1. WTa2Ge2 (No. 127): rev-vdW-DF2 density of states N(E) averaged over approximately EF ± 0.2 eV 0.549 states/eV per atom
2. BiIn2S4 (No. 74): DFT (PBEsol) volume 25 Å^3/atom
3. AlFe3V2 (No. 123): DFT-LDA total magnetic moment per atom 0.1 μB/atom
4. NiCo5 (No. 65), +1.6% strain along the [100] axis, no transverse cell relaxation: HSEsol total magnetic moment per atom 1.7 μB/atom
5. ZnHg2Sb2 (No. 156): WC calculated electronic band gap 0.0 eV
6. CdS (No. 160): SOGGA volume 25 Å^3/atom [expt.: CdS (F-43m): volume 24.81 Å³/atom (diffraction)]
7. SnNi5 (No. 65): DFT (PBEsol) ΔEf -0.1 eV/atom
8. Ni7Pt5 (No. 8): SevenNet-0 (machine-learned potential) lowest zone-center optical phonon frequency (negative if imaginary) 66.70 1/cm
9. Ga3InBP5 (No. 160): BEEF-vdW (remark: doubtful: the gap is so narrow that the bands may be inverted) reciprocal of the direction-averaged inverse hole effective mass 0.261 m_0
10. PtCu3Ag3 (No. 63), (100) biaxial strain, ε = +0.5%: r2SCAN meta-GGA longest Cu–X distance (X = first-shell neighbor) 3.099 Å, lattice strain perpendicular to the (100) planes -0.560 %
11. PbHgS (No. 156): rev-vdW-DF2 ΔEf -0.3 eV/atom
12. ordered MnCo2Si0.5Ge0.5 (No. 123), (001) biaxial strain, ε = +2%: PBEsol+DMFT calculated electronic band gap 0.0 eV
13. CeOF (P4/nmm): PBEsol+SOC density of states N(E) averaged over approximately EF ± 0.2 eV 1.874 states/eV per atom, maximum atom-resolved spin moment 0.743 μ_B, largest single-atom μ_orb (magnitude) 0.674 μ_B
14. In4BaAs2 (No. 12): r2SCAN meta-GGA ΔEf -0.4 eV/atom
15. ordered Cd0.4Zn0.6Se0.6Te0.4 (No. 160): r2SCAN meta-GGA calculated electronic band gap 0.4 eV
16. Na4CdAs2 (R-3m), +2.4% biaxial strain in the (0001) plane, other dimensions held: PBEsol+D3(BJ) calculated electronic band gap 0.3 eV
17. InGd3O (No. 221): DFT (PBEsol) ΔEf -1.5 eV/atom
18. C7H8S (No. 4), 4 GPa: DFT-LDA (remark: doubtful) conduction-band effective mass 1.25 m_0
19. Cs2KMoF6 (Fm-3m): r2SCAN meta-GGA K0 40 GPa
20. ordered PtSi0.5Sn0.5 (No. 43): DFT (PBEsol) volume 18 Å^3/atom
21. Al3TiTa4 (No. 69): DFT (PBEsol) density of states N(E) averaged over approximately EF ± 0.2 eV 0.868 states/eV per atom
22. Al6Se5S (No. 156), (0001) biaxial strain, ε = -3%: rev-vdW-DF2 volume 23 Å^3/atom
23. InLuSr2Te4 (No. 10), in the unit cell of Sr2LaInTe4: r2SCAN meta-GGA average nearest-neighbor distance 3.228 Å, mean Lu-site bond distance (CN = 6) 3.162 Å
24. Ti5WMn4 (P4/mmm): r2SCAN meta-GGA density of states N(E) averaged over approximately EF ± 0.2 eV 1.106 states/eV per atom
25. ordered In0.5Al0.5As0.5Sb0.5 (No. 59): PBEsol+D3(BJ) density of states N(E) averaged over approximately EF ± 0.2 eV 0.389 states/eV per atom
26. Zn4Cu3Ag (No. 123): r2SCAN-L density of states N(E) averaged over approximately EF ± 0.2 eV 0.243 states/eV per atom
27. ordered In0.25Al0.75P0.75Sb0.25 (No. 25), +2% uniaxial deformation along [001]: rev-vdW-DF2 volume 24 Å^3/atom
28. Ta2SnTe5Se (No. 8): optB88-vdW ΔEf -0.3 eV/atom
29. Fe3Zn2Ge (No. 166), moments aligned ↑↑↓: r2SCAN meta-GGA density of states N(E) averaged over approximately EF ± 0.2 eV 0.599 states/eV per atom, spin polarization around the Fermi energy -22.62 %, maximum atom-resolved spin moment 2.445 μ_B
30. CrNb5 (No. 65), (001) biaxial strain, ε = -1%: r2SCAN meta-GGA longest Nb–X distance (X = first-shell neighbor) 3.399 Å, lattice strain perpendicular to the (001) planes 1.056 %
31. ScO2 (P42/mnm): r2SCAN+rVV10 volume 13 Å^3/atom
32. PtHfSe4 (No. 1): HSE06+D3(BJ) calculated electronic band gap 1.1 eV